calcium orthostannate (Ca₂SnO₄) (Pbam) / HISS / theoretical largest gap near EF: 5.506 eV / theoretical highest occupied to lowest unoccupied eigenvalue gap: 5.506 eV [experimental value: band gap = 5.05 eV]
chalcopyrite CuInS2 (I-42d), Zr substituting for In, 1 in 8 / hybrid DFT (HSE06) (remark: doubtful: the moment doesn't fit the electron count, so bands are partly filled on this k-mesh) / theoretical largest gap near EF: 1.346 eV / theoretical highest occupied to lowest unoccupied eigenvalue gap: 0.000 eV / net spin magnetization integrated over the cell: 0.751 μB / maximum local spin moment: 0.405 μB [experimental value: undoped CuInS2 (tetragonal, I-42d): band gap = 1.5 eV (direct)]
CdZn₄Se₂Te₃ (Cm), neutral Va_Zn (site 3 of 4), 30-atom cell / hybrid DFT (HSE06) / theoretical largest gap near EF: 1.700 eV / theoretical highest occupied to lowest unoccupied eigenvalue gap: 0.000 eV
Au4FBr3 (Cmm2), Pt substituting for Au (next to 2 Br), 1 in 16 / HSE06+D3(BJ) / theoretical largest gap near EF: 1.240 eV / theoretical highest occupied to lowest unoccupied eigenvalue gap: 0.000 eV
BSF (Amm2), neutral Liᵢ, 24-atom cell / DFT-LDA / theoretical largest gap near EF: 2.145 eV / theoretical highest occupied to lowest unoccupied eigenvalue gap: 0.000 eV
TiSnSe₄ (P2/c) / HSE06+D3(BJ) / theoretical largest gap near EF: 0.372 eV / theoretical highest occupied to lowest unoccupied eigenvalue gap: 0.372 eV
tetragonal tungsten(VI) oxide (P4/ncc), Ce_W, 25% Ce / B3LYP / theoretical largest gap near EF: 0.475 eV / theoretical highest occupied to lowest unoccupied eigenvalue gap: 0.000 eV / maximum local spin moment: 0.305 μB [experimental value: undoped WO3 (monoclinic, P21/c): band gap = 2.8 eV]
Cd₂Zn₄SSe₅ (Cm) / hybrid DFT (HSE06) / theoretical largest gap near EF: 2.040 eV / theoretical highest occupied to lowest unoccupied eigenvalue gap: 2.040 eV
Ba₃La₄O₉ (R3), S_O (site 3 of 3), 1 in 18 / HISS / theoretical largest gap near EF: 4.675 eV / theoretical highest occupied to lowest unoccupied eigenvalue gap: 4.675 eV
Ag₂GeS₃ (Cm), Rh_Ge, 1 in 6 / hybrid DFT (HSE06) / theoretical largest gap near EF: 0.622 eV / theoretical highest occupied to lowest unoccupied eigenvalue gap: 0.000 eV [experimental value: Ag2GeS3 (Cmc21): optical gap = 2.04 eV (extrapolated as for an indirect gap, at an unstated temperature, by diffuse reflectance, on a polycrystalline sample)]
CoSb₂O₃Br₂, Cl_O (site 2 of 2) in a sheet, 1 in 12 / DFT (PBEsol) (remark: not the ground state) / theoretical largest gap near EF: 0.349 eV / theoretical highest occupied to lowest unoccupied eigenvalue gap: 0.000 eV
GaAl₅N₄P₂ (Cm), Si_P (site 2 of 2), 1 in 8 / hybrid DFT (HSE06) (remark: doubtful: a missing or small moment may come from starting with too little spin, or none) / theoretical largest gap near EF: 0.289 eV / theoretical highest occupied to lowest unoccupied eigenvalue gap: 0.000 eV / net spin magnetization integrated over the cell: 0.000 μB / maximum local spin moment: 0.000 μB
Sr₂B₂S₅ (P1), Ag_Sr (8-fold site), 1 in 8 / DFT (r2SCAN) / theoretical largest gap near EF: 2.308 eV / theoretical highest occupied to lowest unoccupied eigenvalue gap: 0.279 eV
Pb₂SnBr₆ (R3̄m), neutral Pb_Br (site 2 of 3), 36-atom cell / DD-RSH-CAM (remark: doubtful) / theoretical largest gap near EF: 1.500 eV
O1-nickel dioxide / GW (G0W0@HSE06) / theoretical largest gap near EF: 2.767 eV / theoretical highest occupied to lowest unoccupied eigenvalue gap: 2.767 eV
CsK2CoO2 (I4/mmm), neutral Cs interstitial, 30-atom cell / DFT (PBEsol) / theoretical largest gap near EF: 0.876 eV / theoretical highest occupied to lowest unoccupied eigenvalue gap: 0.000 eV
SnPSe₃ (Pc) / hybrid DFT (HSE06) / theoretical largest gap near EF: 1.725 eV / theoretical highest occupied to lowest unoccupied eigenvalue gap: 1.725 eV [experimental value: band gap = 2.0 eV (77 K)]
Sb₄SSe₃Te₂ (Cm), neutral Va_Sb (site 3 of 4), 30-atom cell / HSE06+D3(BJ) / theoretical largest gap near EF: 0.417 eV / theoretical highest occupied to lowest unoccupied eigenvalue gap: 0.000 eV
SnGe₂Si₇ (P1) / hybrid DFT (HSE06) (remark: doubtful) / theoretical largest gap near EF: 1.010 eV / theoretical highest occupied to lowest unoccupied eigenvalue gap: 1.010 eV
Zn₃S₂Te (Imm2), neutral Va_Zn (next to 2 S and 2 Te), 30-atom cell / HLE17 / theoretical largest gap near EF: 1.256 eV / theoretical highest occupied to lowest unoccupied eigenvalue gap: 1.256 eV
cubic perovskite strontium metasilicate, Te_Si, 1 in 8 / revM11 / theoretical largest gap near EF: 10.47 eV / theoretical highest occupied to lowest unoccupied eigenvalue gap: 10.47 eV
stannite Cu₂HgGeS₄ (I4̄2m), Ni_Hg, 1 in 4 / hybrid DFT (HSE06) / theoretical largest gap near EF: 0.893 eV / theoretical highest occupied to lowest unoccupied eigenvalue gap: 0.000 eV / maximum local spin moment: 1.235 μB [experimental value: undoped Cu2HgGeS4 (high-temperature orthorhombic, Pmn21): band gap = 1.6 eV]
potassium metaborate (KBO₂) (R3̄c) / DD-r2SCANH / theoretical largest gap near EF: 8.477 eV / theoretical highest occupied to lowest unoccupied eigenvalue gap: 8.477 eV
Sn₂HfF₈, Pb_Sn in a sheet, 1 in 8 / HISS / theoretical largest gap near EF: 6.132 eV / theoretical highest occupied to lowest unoccupied eigenvalue gap: 6.132 eV
CaMnF₆ (Fm3̄m), Ga_Mn, 1 in 4 / hybrid DFT (HSE06) / theoretical largest gap near EF: 4.751 eV / theoretical highest occupied to lowest unoccupied eigenvalue gap: 0.621 eV / net spin magnetization integrated over the cell: 10 μB / maximum local spin moment: 2.855 μB
Cd₄SeTe₃ (Pm), neutral Va_Cd (site 6 of 8), 32-atom cell / DFT-LDA / theoretical largest gap near EF: 0.384 eV / theoretical highest occupied to lowest unoccupied eigenvalue gap: 0.000 eV
AgS₂ (P2/c), neutral Va_S (site 1 of 2), 24-atom cell / DFT (PBEsol) / theoretical largest gap near EF: 0.632 eV / theoretical highest occupied to lowest unoccupied eigenvalue gap: 0.018 eV
Y3Sc4AlN8 (P2) / mBJ / theoretical largest gap near EF: 1.152 eV / theoretical highest occupied to lowest unoccupied eigenvalue gap: 1.152 eV
LaVO4 (P21/c), H substituting for O (site 1 of 4), 1 in 16 / hybrid DFT (HSE06) / theoretical largest gap near EF: 2.862 eV / theoretical highest occupied to lowest unoccupied eigenvalue gap: 2.862 eV / net spin magnetization integrated over the cell: 1 μB / maximum local spin moment: 0.725 μB [experimental value: undoped LaVO4 (monoclinic monazite, P21/c): band gap = 3.5 eV (powder)]
wolframite-type gallium tantalate (P2/c) / r2SCAN+rVV10 / theoretical largest gap near EF: 4.108 eV / theoretical highest occupied to lowest unoccupied eigenvalue gap: 4.108 eV [experimental value: band gap = 4.61 eV (powder, diffuse reflectance)]
K₂Li₂RhO₄ (C2/m), Na_Li, 25% Na / optB86b-vdW / theoretical largest gap near EF: 0.900 eV / theoretical highest occupied to lowest unoccupied eigenvalue gap: 0.000 eV
K4ZnAsP (R3m), Rb substituting for K (next to 3 As, 6 K and 1 P), 1 in 16 / DFT (r2SCAN) / theoretical largest gap near EF: 1.203 eV / theoretical highest occupied to lowest unoccupied eigenvalue gap: 1.203 eV